Computed values

BaCaPt2O6 (space group Amm2)
functional: TASK
hole mass (harmonic mean over directions): 2.093 m_e

GaAsSSe3 (space group P1)
functional: PBEsol
shear modulus (Hill average): 12.20 GPa
Young's modulus (Hill average): 30.54 GPa
Poisson's ratio (Hill average): 0.252
longitudinal speed of sound in a polycrystal: 2.844 km/s
transverse speed of sound in a polycrystal: 1.639 km/s

trigonal AlBNP (space group No. 156), -2% strain applied along the [1-100] axis
functional: PBEsol
remark: without LO-TO splitting
top optical phonon: 860 cm⁻¹

orthorhombic Sn3Se4 (space group No. 55)
functional: PBEsol
density of states within about 0.4 eV of the Fermi level: 0.159 states/eV per atom
shear modulus (Hill average): 18.27 GPa
Young's modulus (Hill average): 44.88 GPa
Poisson's ratio (Hill average): 0.228
longitudinal speed of sound in a polycrystal: 2.995 km/s
transverse speed of sound in a polycrystal: 1.777 km/s

rhombohedral HgPb4STe4 (space group No. 160)
functional: r2SCAN
mean electron mass: 0.50 electron masses

antiferrodistortive TiSrO3
functional: r2SCAN
computed band gap: 2.31 eV
observed: band gap 3.26 eV (perovskite, single crystal, 3 K, optical absorption)

monoclinic Cu2SiS3, +1.2% strain applied along the [001] axis
functional: HSE06
volume: 17.9 Å³ per atom

β-GaS (space group P63/mmc), +3% uniaxial strain along [11-20]
functional: r²SCAN+D3(BJ)
lattice constant c: 15.38 Å
density: 3.875 g/cm³
mean distance to the nearest neighbour: 2.323 Å
shortest distance from S to its first shell of neighbours: 2.323 Å
longest distance from S to its first shell of neighbours: 2.346 Å
mean transverse strain: -0.773 %
observed: unstrained GaS (GaS type, P63/mmc): c = 15.492 Å; unstrained GaS (P63/mmc): density 3.86 g/cm³ (298 K)

tetragonal AlAgSiSe4 (space group No. 82)
functional: PET-OMAD-S (machine-learned potential)
bulk modulus: 37 GPa

Sr8BaLaZn2 (space group I4/mmm)
functional: r2SCAN
density: 3.360 g/cm³
mean distance to the nearest neighbour: 3.703 Å
lattice constant a: 5.675 Å
lattice constant c: 34.00 Å
mean distance from La to its 12 nearest neighbours: 4.207 Å
mean distance from Ba to its 12 nearest neighbours: 4.207 Å

orthorhombic Ag2SiTe3 (space group No. 36)
functional: r2SCAN
hole mass (harmonic mean over directions): 0.520 m_e

MgY3N (space group Pm-3m)
functional: HSE06
volume: 23.2 Å³ per atom

monoclinic PtSSe (space group No. 12)
functional: rVV10
remark: without LO-TO splitting
top optical phonon: 308 cm⁻¹

cubic Co4AgNb (space group No. 216)
functional: LDA
density of states within about 0.4 eV of the Fermi level: 1.457 states/eV per atom
spin polarisation near the Fermi level: -22.71 %
largest spin moment on one atom: 0.329 μB

monoclinic AlScTe3 (space group No. 11)
functional: HSE06
computed smallest direct gap: 1.785 eV
hole mass (harmonic mean over directions): 0.966 m_e

TaNiSi4 (space group R-3m)
functional: r2SCAN
bulk modulus: 163 GPa

monoclinic FeMn2CrTi2 (space group No. 12)
functional: rVV10
remark: doubtful
net moment: 0.44 μB per atom

CaZrP2 (space group R-3m)
functional: HSE06
computed band gap: 0.00 eV

Li3Rh6SiGe2 (space group Immm)
functional: r²SCAN+rVV10
energy of formation: -0.74 eV per atom

Na2YBiSe4 (space group P2/m)
functional: HSE06
energy of formation: -1.36 eV per atom

orthorhombic InYS3 (space group No. 62)
functional: mBEEF
volume: 22.4 Å³ per atom

Cs2AsCl5 (space group I4mm), on the lattice of Fr2AsCl5
functional: r2SCAN
mean distance to the nearest neighbour: 2.726 Å
mean distance from the Cs site to its 10 nearest neighbours: 3.727 Å

rhombohedral Al4InNAs4 (space group No. 160), lattice parameters set to InGa4NAs4 values
functional: PET-MAD-S 1.6 (machine-learned potential)
lowest optical phonon at the zone centre (negative if imaginary): 46.26 cm⁻¹

tetragonal SnCs2Cl4Br2 (space group No. 139)
functional: r2SCAN
lowest optical phonon at the zone centre (negative if imaginary): 37.30 cm⁻¹

rhombohedral BiZnBaBr (space group No. 166)
functional: PBEsol
volume: 33.2 Å³ per atom

rhombohedral PbNiO3 (space group No. 148)
functional: PBEsol
volume: 14.6 Å³ per atom

trigonal SnNiAuIn (space group No. 156)
functional: SCAN+rVV10
volume: 18.9 Å³ per atom

tetragonal Sc2CuAgS4 (space group No. 121)
functional: r2SCAN
mean electron mass: 1.51 electron masses

orthorhombic Al2InPAs2 (space group No. 44), at 2 gigapascals
functional: MACE-MPA-0 (machine-learned potential)
volume: 23.7 Å³ per atom

rhombohedral SnPb3O6 (space group No. 148), at 6 gigapascals
functional: LDA
computed band gap: 1.05 eV

InB4N5 (space group Imm2)
functional: r2SCAN
volume: 7.4 Å³ per atom

orthorhombic MoScN3 (space group No. 40)
functional: r2SCAN
volume: 13.1 Å³ per atom